Computed values

alpha-quartz SiO₂, neutral O self-interstitial, 27-atom cell; HSE06@PBE; calculated width of the largest electronic gap close to EF: 7.109 eV; calculated energy gap between occupied and unoccupied states: 7.109 eV; vs measured: undoped SiO2 (quartz, P3121): band gap = 9.0 eV (approximate)
InAlN₂ (P3m1, No. 156), substitutional Mg impurity at the Al site (site 1 of 3), 1 in 9; LDA; calculated width of the largest electronic gap close to EF: 1.062 eV; calculated energy gap between occupied and unoccupied states: 0.000 eV; vs measured: Al0.5In0.5N (alloy, wurtzite, P63mc): optical gap = 2.56 eV (film, sputtered on sapphire, degenerate n-type 10^20-10^21 cm-3, Burstein-Moss shifted)
half-Heusler TiNiSn (F4̄3m, No. 216), substitutional La impurity at the Ti site, 1 in 8; PBEsol (remark: doubtful: the moment doesn't fit the electron count, so bands are partly filled on this k-mesh); calculated width of the largest electronic gap close to EF: 0.369 eV; calculated energy gap between occupied and unoccupied states: 0.000 eV
HgZn₄S₃Se₂ (Cm, No. 8), neutral Hg antisite on the Zn site (site 4 of 4), 30-atom cell; r2SCAN; calculated width of the largest electronic gap close to EF: 0.678 eV; calculated energy gap between occupied and unoccupied states: 0.678 eV
TiSiO₄ (Cmmm, No. 65); HSE06; calculated width of the largest electronic gap close to EF: 2.640 eV; calculated energy gap between occupied and unoccupied states: 2.640 eV
Mg₂TiGeO₆ (R3, No. 146), substitutional Si impurity at the Ti site, 1 in 4; PBEsol; calculated width of the largest electronic gap close to EF: 3.369 eV; calculated energy gap between occupied and unoccupied states: 3.369 eV
MgHgSeTe (P3m1, No. 156); r2SCAN (remark: doubtful); calculated width of the largest electronic gap close to EF: 0.287 eV; calculated energy gap between occupied and unoccupied states: 0.287 eV
α-Si₃N₄ (P31c, No. 159), neutral N monovacancy (site 4 of 4), 28-atom cell; PBE; calculated width of the largest electronic gap close to EF: 2.736 eV; calculated energy gap between occupied and unoccupied states: 0.000 eV; vs measured: undoped Si3N4 (P31c): optical gap = 5.6 eV (powder, diffuse reflectance edge)
KNbO₂S (P4mm, No. 99), substitutional Cs impurity at the K site, 1 in 6; PW91; calculated width of the largest electronic gap close to EF: 1.534 eV; calculated energy gap between occupied and unoccupied states: 1.534 eV
K₃ZnH₅ (I4/mcm, No. 140), neutral K monovacancy (10-fold site), 36-atom cell; PBEsol; calculated width of the largest electronic gap close to EF: 3.665 eV; calculated energy gap between occupied and unoccupied states: 0.000 eV
Al₃GaO₆ (R3, No. 146), neutral Ga antisite on the Al site (site 2 of 3), 40-atom cell; HSE06; calculated width of the largest electronic gap close to EF: 6.630 eV; calculated energy gap between occupied and unoccupied states: 6.630 eV; vs measured: Al3GaO6 (alloy, R-3c): band gap = 7.88 eV (film, XPS energy-loss onset)
LiBO₂ (I4̄2d, No. 122), neutral H interstitial defect, 32-atom cell; PBE0@PBE (remark: doubtful); calculated width of the largest electronic gap close to EF: 4.389 eV; vs measured: undoped LiBO2 (P21/c): optical gap = 7.56 eV (vacuum-UV transmission cutoff)
Li4BaP2 (I41/amd); PBE; calculated width of the largest electronic gap close to EF: 1.240 eV; calculated energy gap between occupied and unoccupied states: 1.240 eV
S (P3121); HSE06@PBE; calculated width of the largest electronic gap close to EF: 2.858 eV; calculated energy gap between occupied and unoccupied states: 2.858 eV; vs measured: S (Fddd): band gap = 2.5 eV
SbAlSe₃ (P3m1, No. 156), substitutional Ti impurity at the Sb site, 25% Ti; PBE+D3(BJ) (remark: doubtful: the moment doesn't fit the electron count, so bands are partly filled on this k-mesh); calculated width of the largest electronic gap close to EF: 0.534 eV; calculated energy gap between occupied and unoccupied states: 0.000 eV
1T-SnSe₂ (P3̄m1, No. 164); PBEsol0; calculated width of the largest electronic gap close to EF: 1.810 eV; calculated energy gap between occupied and unoccupied states: 1.810 eV; vs measured: band gap = 0.97 eV (CdI2 type, single crystal, 300 K, indirect, forbidden transitions, optical absorption edge)
SnGeO₄ (Cmmm, No. 65); HSE06@PBE; calculated width of the largest electronic gap close to EF: 2.767 eV; calculated energy gap between occupied and unoccupied states: 2.767 eV
Na₂MoO₄ (I4₁/amd, No. 141); LAK; calculated width of the largest electronic gap close to EF: 4.895 eV; calculated energy gap between occupied and unoccupied states: 4.895 eV; vs measured: Na2MoO4 (Fd-3m): optical gap = 4.57 eV (absorption edge from [F(R)hv]^2 plot, UV-Vis diffuse reflectance)
WZ AlAs, neutral Cu interstitial defect, 36-atom cell; rSCAN; calculated width of the largest electronic gap close to EF: 1.198 eV; calculated energy gap between occupied and unoccupied states: 0.000 eV; vs measured: undoped AlAs (zincblende, F-43m): band gap = 2.15 eV (300 K, indirect, excitonic gap, photoluminescence)
WMoSe₃Te (P3m1, No. 156), neutral Se antisite on the Te site, 24-atom cell; r2SCAN+D3(BJ); calculated width of the largest electronic gap close to EF: 0.926 eV; calculated energy gap between occupied and unoccupied states: 0.926 eV
sillimanite (Al₂SiO₅) (Pnma, No. 62); r2SCAN; calculated width of the largest electronic gap close to EF: 5.978 eV; calculated energy gap between occupied and unoccupied states: 5.978 eV; vs measured: band gap = 9.1 eV (single crystal, XPS valence edge plus core-level electron energy loss onset)
SnGeS₃Se (P1, No. 1), substitutional As impurity at the S site (site 1 of 3), 1 in 18; r2SCANh; calculated width of the largest electronic gap close to EF: 1.775 eV; calculated energy gap between occupied and unoccupied states: 1.775 eV; net spin magnetisation per cell: 1 μ_B; largest single-site spin moment (m_max): 0.356 μ_B
MnSe (R3̄m, No. 166); HSE03; calculated width of the largest electronic gap close to EF: 2.128 eV; calculated energy gap between occupied and unoccupied states: 2.128 eV; largest single-site spin moment (m_max): 4.449 μ_B; vs measured: MnSe (NaCl type, Fm-3m): band gap = 2.5 eV
PbB₂GeO₆ (R3̄, No. 148); LDA; calculated width of the largest electronic gap close to EF: 3.516 eV; calculated energy gap between occupied and unoccupied states: 3.516 eV